When NaCl (Fm-3m) is measured, the band gap is 8.8 eV (cubic). With DFT-LDA, we obtain for rock salt NaCl a computed lowest direct bandgap of 4.783 eV.
In experiments on BP (F-43m), the smallest direct gap is 4.25 eV (film, photo- and electroreflectance). With GW (G0W0@PBE), we obtain for wurtzite boron monophosphide (+2.4% equibiaxial strain in (11-20), other strain components zero) a computed lowest direct bandgap of 3.344 eV.
Calculations on Ca3NSb (Pm-3m) with vdW-DF-cx yield a computed lowest direct bandgap of 0.395 eV.
In experiments on ZnSe0.5Te0.5 (alloy, F-43m) at ambient pressure, the band gap is 2.3 eV. Calculations on ordered ZnSe0.5Te0.5 (P-4m2) (at p = 2 GPa) with PBE0@PBE yield a computed lowest direct bandgap of 2.704 eV.
With HSE06 hybrid DFT, we obtain for half-Heusler HfNiSn (F-43m) (+3.6% biaxial strain in the (001) plane, other dimensions held) a computed lowest direct bandgap of 1.319 eV.
Calculations on Be2C (Fm-3m) with GW (G0W0@PBE) yield a computed lowest direct bandgap of 5.317 eV.
When In0.25Ga0.75N (alloy, P63mc) is measured, the band gap is 2.55 eV (film, 105 nm, 295 K, optical transmission). Calculations on ordered In0.25Ga0.75N (I-42m) with HSE06@PBE yield a computed lowest direct bandgap of 2.106 eV.
Experimentally, CuBr (γ, F-43m) at ambient pressure has a band gap of 2.91 eV (298 K, direct). Calculations on γ-CuBr (F-43m) (at 0.5 GPa) with DFT (PBE) yield a computed lowest direct bandgap of 0.432 eV.
Calculations on BaHI (barium hydride iodide) (P4/nmm) with DFT (PBEsol) yield a computed lowest direct bandgap of 2.416 eV.
Experiment gives Cu2O (Pn-3m) at ambient pressure a band gap of 2.17 eV (300 K, direct). Calculations on Cu2O (Pn-3m) (at 5 GPa) with r2SCAN meta-GGA yield a computed lowest direct bandgap of 0.855 eV.
Calculations on layered perovskite distrontium titanate (at p = 2 GPa) with DFT (PBEsol) yield a computed lowest direct bandgap of 2.149 eV.
As measured, unstrained AlN (wurtzite, P63mc) has a band gap of 6.2 eV (298 K). With HSE06 hybrid DFT, we obtain for wurtzite AlN (P63mc) (-0.75% uniaxial strain along [11-20]) a computed lowest direct bandgap of 5.596 eV.
Calculations on YPS4 (I-4) (on the lattice of InPS4) with HSE06@PBE yield a computed lowest direct bandgap of 3.601 eV.
Calculations on HfSiC2 (R3m) (+2% uniaxial deformation along [0001]) with HSE06@PBE yield a computed lowest direct bandgap of 2.080 eV.
With PBE0, we obtain for cubic distrontium silicide a computed lowest direct bandgap of 1.345 eV.
With HSE03, we obtain for half-Heusler PdTiGe (at p = 10 GPa) a computed lowest direct bandgap of 2.003 eV.
With HSE06@PBE, we obtain for LiNbO2 (P63/mmc) (-0.75% biaxial strain in the (0001) plane) a computed lowest direct bandgap of 2.489 eV.
Calculations on SnHfO4 (I41/amd) with PBE0@PBE yield a computed lowest direct bandgap of 4.969 eV.
Measurements on unstrained ZnSnP2 (I-42d) find a band gap of 1.68 eV. Calculations on ZnSnP2 (I-42d) (on the lattice of ZnSnAs2) with DFT (PBEsol) yield a computed lowest direct bandgap of 0.249 eV.
As measured, unstrained ZnS (zinc blende, F-43m) has a band gap of 3.7 eV. Calculations on cubic zinc monosulfide (-1% uniaxial deformation along [111]) with HSE06@PBE yield a computed lowest direct bandgap of 3.374 eV.
With HSE06 hybrid DFT, we obtain for ordered Sc0.5In0.5N (P4/mmm) (-3% equibiaxial strain in (001), other strain components zero) a computed lowest direct bandgap of 2.190 eV.
Calculations on Sc2AlN3 (I4/mmm) with optB88-vdW yield a computed lowest direct bandgap of 0.423 eV.
With r2SCAN meta-GGA, we obtain for GaSc2N3 (I4/mmm) a computed lowest direct bandgap of 0.904 eV.
Experimentally, BAs (F-43m) has a smallest direct gap of 4.12 eV (298 K, ellipsometry). With GFN1-xTB (tight binding), we obtain for zinc blende boron monoarsenide a computed lowest direct bandgap of 3.499 eV.
Calculations on PbFCl-type SrFBr with LDA (VWN) yield a computed lowest direct bandgap of 4.926 eV.
With HSEsol, we obtain for ordered Sc0.5Al0.5N (P-4m2) ((100) biaxial strain, ε = +1.5%) a computed lowest direct bandgap of 4.177 eV.
Calculations on BeSO4 (anhydrous beryllium sulfate) (I-4) ((001) biaxial strain, ε = +2%) with DFT-LDA yield a computed lowest direct bandgap of 7.189 eV.
In experiments on unstrained GaP (zincblende, F-43m), the smallest direct gap is 2.78 eV (300 K, at zone centre). Calculations on zinc blende gallium monophosphide ((001) biaxial strain, ε = -1.5%) with GW (G0W0@PBE) yield a computed lowest direct bandgap of 2.880 eV.
Experimentally, CuScS2 (P3m1) has a smallest direct gap of 2.3 eV (optical absorption). Calculations on CuScS2 (P3m1) with PBE0 yield a computed lowest direct bandgap of 3.208 eV.
Measurements on CeO2 (Fm-3m) find a smallest direct gap of 3.37 eV (fluorite, powder, diffuse reflectance). Calculations on ceria (ceric oxide) (Fm-3m) with mBJ yield a computed lowest direct bandgap of 2.123 eV.
With HSE06@PBE, we obtain for CdAs2O6 (cadmium metaarsenate) (P-31m) (+0.75% uniaxial deformation along [0001]) a computed lowest direct bandgap of 4.300 eV.
Calculations on Al2InN3 (P-3m1) with DFT (PBE) yield a computed lowest direct bandgap of 2.966 eV.